r²SCAN+rVV10 run on AlPS4 [P42/nmc] finished: density = 2.05 g/cc, cohesive energy E_c = 3.93 eV atom⁻¹
DFT (PBE) run on NaGd2CrS5 [Cmcm] finished: V/N = 22.2 Å³/atom
HSE06 hybrid DFT run on silver chloride [Pm-3m] finished: V/N = 20.1 Å³/atom; vs experiment: AgCl (Fm-3m): volume 21.33 Å³/atom (diffraction)
r²SCAN+rVV10 run on CsScSe2 [C2/c] finished: V/N = 37.4 Å³/atom